DFT results

Calculations on the (001) surface plane of monoclinic NiWO4 (t_film = 9.9 Å) with LAK yield a magnetic moment per atom of 0.33 μB/atom.

Calculations on a freestanding sheet of CdI2-type FeBr2 (number of layers: 1) with RPBE yield a magnetic moment per atom of 1.33 μB/atom.

Calculations on a sheet of SbVSe4 with WC yield a magnetic moment per atom of 0.09 μB/atom.

With PBEsol, we obtain for a (0001) film of Pt2Ni (about 13 Å thick ({111} on the underlying cubic axes), with Pd for the outermost Pt) (remark: doubtful) a magnetic moment per atom of 0.51 μB/atom.

Calculations on cubic Ni in Fm-3m with rSCAN yield a magnetic moment per atom of 0.73 μB/atom. In the lab, it shows a saturation moment per atom of 0.6 μB (fcc).

Calculations on hexagonal RhCo3 in P-6m2 with PBEsol yield a magnetic moment per atom of 1.38 μB/atom.

With PBEsol, we obtain for rhombohedral CoCu in R-3m a magnetic moment per atom of 0.80 μB/atom.

Calculations on Heusler MnCo2Si in Fm-3m with PBE yield a magnetic moment per atom of 1.25 μB/atom. As measured, it has a saturation moment per atom of 1.25 μB (Heusler L2_1, low temperature magnetometry).

Calculations on monoclinic HfVSe4 in P21/c with HSE06 yield a magnetic moment per atom of 0.18 μB/atom.

Calculations on the (10-10) surface plane of rhombohedral RhCo in R-3m (t_film = 3.8 Å) with PBEsol yield a magnetic moment per atom of 1.38 μB/atom.

With revPBE, we obtain for the (110) surface of Mn3Si in Fm-3m (8.0 Å film) (remark: doubtful) a magnetic moment per atom of 0.95 μB/atom.

With PBE, we obtain for rhombohedral VMn2AlO6 in R3 (remark: not the ground state) a magnetic moment per atom of 1.00 μB/atom.